Simulation summary

Within PET-MAD-S 1.6 (machine-learned potential), Ga3AgP2Se2 (space group #115) is found to have an atomic volume of 22.5 A^3/atom.

Within MACE-MPA-0 (machine-learned potential), MgSr2Ba (space group #99) is found to have an atomic volume of 47.8 A^3/atom.

Experiment gives TaSi2 (P6422) a volume of 14.47 Å³/atom (diffraction). Within r²SCAN, TaSi2 (space group #70) is found to have an atomic volume of 14.6 A^3/atom.

Within EAM (force field), TiPt4 (space group R-3m) is found to have an atomic volume of 15.4 A^3/atom.